Calculated properties

formula, space group, case, measured, functional, remark, result
LiAsO3, "R-3c, No. 167", -, -, GW (G0W0@PBE), -, theoretical smallest valence-to-conduction band gap at the same k-point 4.476 eV
CoNi4Si10, "R-3m, No. 166", +1.5% uniaxial strain parallel to [0001], -, LDA, -, theoretical band-gap energy 0.00 eV
ordered Zn0.5Cd0.5O, "P4/mmm, No. 123", (100) plane strained biaxially by +2.4%, -, rev-vdW-DF2+U, -, theoretical band-gap energy 0.00 eV
InGa5N6, "Cm, No. 8", +1% uniaxial strain parallel to [001], -, PET-OMAD-S (machine-learned potential), -, average volume per atom 12.1 Å³ per atom
zinc-blende BP, F-43m, -1.2% biaxial strain in the (110) plane, "BP (F-43m): smallest direct gap 4.25 eV (film, photo- and electroreflectance)", GW (G0W0@PBE), -, theoretical smallest valence-to-conduction band gap at the same k-point 4.143 eV
Ge3SiO8, P2, +4.5% uniaxial strain along [100], -, HSE06@PBE, -, theoretical smallest valence-to-conduction band gap at the same k-point 3.674 eV
LaTiNS2, I212121, -, -, GGA-PBEsol, -, average volume per atom 17.5 Å³ per atom
Li2NiTiS4, P2/m, -, -, PET-OMat-S (machine-learned potential), -, average volume per atom 15.9 Å³ per atom
HfNb7N8, "P2/m, No. 10", -, -, GGA-PBEsol, -, enthalpy of formation -1.30 eV/atom
VWS3Te, "P3m1, No. 156", same cell size and shape as TaWS3Te, -, GGA-PBE, -, magnetization M 0.13 μ_B/atom
MnP-type PtGe, -, (001) plane strained biaxially by +1%, "unstrained PtGe (B31, Pnma): band gap 0 eV (a metal, no gap)", GGA-PBE, -, theoretical band-gap energy 0.00 eV
InBSF4, "F-43m, No. 216", -, -, GGA-PBE, -, average volume per atom 13.5 Å³ per atom
Ga4As, "P-43m, No. 215", -, -, GGA-PBEsol, -, theoretical band-gap energy 0.00 eV
BaPb3S2Se2, "R-3m, No. 166", -, -, GGA-PBEsol, -, theoretical density 7.131 g/cm3; avg. NN distance rNN 3.032 Å; a-axis lattice constant 4.322 Å; lattice parameter c 42.37 Å; Ba-site bond length averaged over the 6 nearest neighbours 3.198 Å
HfZr4WN6, "Pm, No. 6", -, -, GGA-PBEsol, -, theoretical band-gap energy 0.00 eV
InAl2Sb3, "Imm2, No. 44", -, -, PET-MAD-S 1.6 (machine-learned potential), -, average volume per atom 31.2 Å³ per atom
ScVBr6, P-31m, on the lattice of ScVCl6, -, PBE+D3(BJ), -, avg. NN distance rNN 2.524 Å; Br-site bond length averaged over the 2 nearest neighbours 2.558 Å
ilmenite-type LiNbO3, -, -, "LiNbO3 (trigonal, R3c): band gap 4.2 eV (single crystal)", GGA-PBEsol, -, theoretical band-gap energy 3.95 eV
Zr2CrB2, "P4/mbm, No. 127", same cell size and shape as Nb2CrB2, -, GGA-PBE, -, "near-Fermi-level density of states (DOS, window half-width ≈ 0.2 eV) 0.635 states/eV per atom; spin polarisation near the Fermi level -11.00 %; highest spin magnetic moment among all atomic sites 0.310 μB"
CoAgCu2Al6, "P3m1, No. 156", "under uniaxial strain of +1.6% in the [0001] direction, other dimensions fixed", -, GGA-PBEsol, -, avg. NN distance rNN 2.444 Å; distance from copper to the closest atom in its first coordination shell 2.444 Å; maximum first-shell Cu–neighbour separation r_max 2.891 Å
Ga2B2N3As, "P-6m2, No. 187", same cell size and shape as Al2B2N3As, -, LDA, -, effective mass of electrons 0.15 m₀
Sc2YGaSiO8, "Cm, No. 8", -, -, GGA-PBEsol, -, effective mass of electrons 0.63 m₀
LaTiAl2O6, "I-42m, No. 121", -, -, LDA, -, magnetization M 0.10 μ_B/atom
Nb3VO8, "C2/m, No. 12", -, -, WC, -, average volume per atom 11.3 Å³ per atom
HfSiO4, P-3m1, -, HfSiO4 (amorphous): band gap 6.0 eV, HSEsol, -, theoretical band-gap energy 5.39 eV
YInGaN3, "Imm2, No. 44", same cell size and shape as YInAlN3, -, GGA-PBE, -, mh* (harmonic average over directions) 0.488 m₀
YInGa2O6, "P-3m1, No. 164", -, -, GGA-PBEsol, -, enthalpy of formation -2.30 eV/atom
InSc2AlN4, P3m1, -, -, GGA-PBE, -, enthalpy of formation -1.09 eV/atom
Mg2TiGeO6, "R3, No. 146", same cell size and shape as Mg2SnGeO6, -, GW (G0W0@PBEsol), -, theoretical band-gap energy 5.06 eV
Co2P, "Fm-3m, No. 225", (001) plane strained biaxially by +1.5%, -, LDA, without LO-TO splitting, highest optical phonon frequency at Γ 427 cm⁻¹
Fe2CoPt5Ni2, "P4mm, No. 99", -, -, GGA-PBE, -, enthalpy of formation -0.16 eV/atom
WSe3, "Pm-3m, No. 221", -, -, r²SCAN, -, average volume per atom 29.5 Å³ per atom